We ran LDA on the (001) Pb3S2Br2 surface (space group C2/m, no. 12) (film thickness 7.6 Å) and found that its VBM depth below vacuum is 5.80 eV. We ran rev-vdW-DF2 on the (100) surface of MoPt2 (space group Immm) (5.5 Å film) and found that its calculated energy band gap is 0.00 eV. We ran PBEsol on SrPd3Cu2 (space group P6/mmm) and found that its cell volume per atom is 17.0 Å^3/atom. When Br substituting for C in 2H-SiC (space group P63mc) (1 in 36) is calculated with r2SCAN, the energy of substitution is 8.88 eV. We ran TASK on a neutral native O interstitial (O(i)) in BaMnPtO6 (space group P312, no. 149) (supercell size: 27 atoms) and found that its calculated largest energy gap near the Fermi level is 1.170 eV and its calculated ε(lowest unoccupied) − ε(highest occupied) is 0.088 eV. We ran HSE06 on a P substitutional on Sn (PSn) (site 1 of 4) in Si3GeSn2 (space group P3m1, no. 156) (1 out of 12) and found that its D(E) averaged from about 0.4 eV below to about 0.4 eV above EF is 0.161 states/eV per atom. When an Au substitutional on Pd (AuPd) (next to 3 Pb and 6 Yb) in YbPdPb (space group P-62m, no. 189) (x_Au = 11.1%) is calculated with HSE06, the D(E) averaged from about 0.4 eV below to about 0.4 eV above EF is 0.440 states/eV per atom. When the (11-20) CsGaBiH surface (space group P3m1, no. 156) (film thickness 6.8 Å) is calculated with r2SCAN, the E_surf is 0.31 J/m2. When the (110) BeOsSi surface (space group I4mm, no. 107) (film thickness 10.5 Å) is calculated with SG4, the E_surf is 2.60 J/m2. We ran SevenNet-l3i5 (machine-learned potential) on the (10-11) Ni3Sn2 surface (space group R-3m, no. 166) (film thickness 13.2 Å) and found that its E_surf is 0.93 J/m2. When the (100) V5Ge surface (space group Cmmm, no. 65) (film thickness 10.3 Å) is calculated with HISS, the E_vac − EF is 4.93 eV. When Ga6AsP5 (space group R3, no. 146) is calculated with B1WC, the calculated energy band gap is 2.07 eV. When a freestanding sheet of WSSe (space group Pmma, no. 51) (4 layers thick) is calculated with r2SCAN+D3(BJ), the conduction band minimum below the vacuum level is 3.95 eV. We ran HSE06 on the (0001) Mg3YCu3 surface (space group P63/m, no. 176) (film thickness 8.7 Å) (remark: doubtful: it includes the strain energy of another functional's geometry) and found that its E_surf is 0.99 J/m2. When the (101) surface of scheelite-type LuVO4 (space group I41/a) (4.5 Å film) is calculated with HSE06, the calculated energy band gap is 5.19 eV. Experiment gives bulk LuVO4 (I41/amd) a band gap of 3.79 eV (normal-incidence reflectance maximum). When Ni3Cu (space group Imm2) is calculated with PBEsol+DMFT, the largest screened d-shell local moment in the paramagnetic phase is 0.312 μ_B, the maximum equal-time d-shell moment is 1.024 μ_B and the QP mass enhancement is 2.267. When BiAs3Se6 (space group P21/m, no. 11) is calculated with PBEsol, the harmonic average of the effective mass of holes over crystal directions is 0.512 m_0. When a Hg substitutional on In (HgIn) (site 1 of 2) in InGaAlSb3 (space group P3m1, no. 156) (1 out of 6) is calculated with HSE06 (remark: doubtful: it includes the strain energy of another functional's geometry), the energy of substitution is 0.94 eV. When the (110) B2 thorium monoselenide surface (film thickness 5.1 Å) is calculated with HSE06 (remark: doubtful), the D(E) averaged from about 0.2 eV below to about 0.2 eV above EF is 0.567 states/eV per atom. When a neutral Zn vacancy (site 3 of 3) in HfFe6Zn6 (space group C2/m) (26-atom cell, from the pure elements) is calculated with r2SCAN+rVV10 (remark: doubtful: it includes the strain energy of another functional's geometry), the E_form is 1.69 eV. When In6Ga2As5Sb3 (space group Pm, no. 6) is calculated with OFR2, the calculated ε(lowest unoccupied) − ε(highest occupied) is 0.000 eV. When Ag4In4Se5S3 (space group P1, no. 1) is calculated with MACE-MPA-0 (machine-learned potential), the transverse elastic wave velocity in the polycrystal is 1.563 km/s and the elastic-constant Debye temperature TD is 173.2 K. When the (010) Pd5Au2Zn2 surface (space group C2/m, no. 12) (film thickness 7.9 Å) is calculated with HISS, the E_vac − EF is 4.94 eV. We ran r2SCAN+rVV10 on Ge substituting for B in LiBC4N4 (space group P-43m) (1 in 4) and found that its calculated largest energy gap near the Fermi level is 6.026 eV and its calculated ε(lowest unoccupied) − ε(highest occupied) is 0.000 eV.